Calculated properties

We ran PBE on ZrSnS2Se2 (C2) (-1.5% uniaxial strain along [010]) and found that its a-axis lattice constant is 8.723 Å, its b-axis length is 10.38 Å, its lattice constant c is 6.133 Å, its density is 3.598 g/cm³, its mean nearest-neighbour (NN) spacing is 2.467 Å and its shortest center-to-vertex distance in the Se coordination polyhedron is 2.553 Å.

When NiAs-type TiTe is calculated with LDA, the formation energy is -0.7 eV per atom.

When ScGa2AlN4 (P3m1) is calculated with PET-OMAD-S (machine-learned potential), the formation energy is -1.1 eV per atom.

When Sn4AuIn4Ni (#5) is calculated with PET-OMat-S (machine-learned potential), the polycrystalline shear modulus in the Voigt-Reuss-Hill approximation is 17.03 GPa, the Young's modulus (Voigt–Reuss–Hill average) is 45.95 GPa, the ν (Hill average) is 0.349, the longitudinal sound speed in the polycrystalline material is 3.010 km s⁻¹, the isotropic aggregate VS is 1.450 km s⁻¹ and the θD^el is 167.4 K.

We ran PBEsol on InGe2GaSe5 (P3m1) (remark: doubtful) and found that its density of states N(E) averaged over approximately EF ± 0.2 eV is 0.097 states/eV per atom.

We ran GW (G₀W₀@PBEsol) on cristobalite-type BAsO4 and found that its calculated smallest valence-to-conduction band gap at the same k-point is 7.790 eV.

When thortveitite-type In2Ge2O7 (#12) (-0.5% uniaxial strain parallel to [001]) is calculated with PBEsol, the lowest ω_opt(Γ) (< 0 if imaginary) is -66.54 1/cm.

We ran HSE06@PBE on Al2BN3 (#186) (12 GPa) and found that its calculated smallest valence-to-conduction band gap at the same k-point is 6.500 eV.

We ran PET-OMAD-S (machine-learned potential) on SnO2 (#152) and found that its volume is 16 Å^3/atom. In the lab, SnO2 (P42/mnm) shows a volume of 11.92 Å³/atom (diffraction).

When Sn2SrPbO6 (#123) is calculated with PBE, the effective mass of electrons is 0.24 m0.

We ran r2SCAN on AuB3O6 (C2) and found that its density of states N(E) averaged over approximately EF ± 0.2 eV is 0.152 states/eV per atom.

When rock-salt KCl (Fm-3m) is calculated with PBE+D3(BJ), the volume is 31 Å^3/atom. As measured, it has a volume of 30.94 Å³/atom (diffraction).